Calculated properties

[PBE] BaNi9Sb5 (P6_3/mmc): ΔHf = -0.3 eV atom⁻¹
[SevenNet-0 (machine-learned potential)] PtNiGeSi (P4mm): ΔHf = -0.4 eV atom⁻¹
[PBE+U] orthorhombic PrFeO3: ΔHf = -2.8 eV atom⁻¹; vs experimental value: formation enthalpy = -1365 kJ/mol (compiled experimental thermochemistry)
[PET-OMat-S (machine-learned potential)] FeMn2 (P-3m1): ΔHf = 0.0 eV atom⁻¹
[MACE-MPA-0 (machine-learned potential)] Si4C3Ge (Amm2): ΔHf = 0.2 eV atom⁻¹
[optB88-vdW] ReMoS2Se2 (P3m1): ΔHf = -0.6 eV atom⁻¹
[PET-MAD-S 1.6 (machine-learned potential)] HfSi (Cmmm), optimized from a Cmmm geometry: ΔHf = -0.4 eV atom⁻¹; vs experimental value: HfSi (Pnma): formation enthalpy = -142 kJ/mol, or -0.737 eV/atom (298 K)
[PET-OMat-S (machine-learned potential)] HfPdSi (Pnma): ΔHf = -0.9 eV atom⁻¹
[PBEsol] CoFe (P2_1/m): ΔHf = 0.0 eV atom⁻¹
[PBE] DyMn9Ge2 (I4_1/amd): ΔHf = 0.0 eV atom⁻¹
[SevenNet-l3i5 (machine-learned potential)] AlIn3PAs3 (Amm2): ΔHf = -0.3 eV atom⁻¹
[revTPSS] TaPtNi2Si4 (Pm) (remark: doubtful: it includes the strain energy of another functional's geometry): ΔHf = -0.4 eV atom⁻¹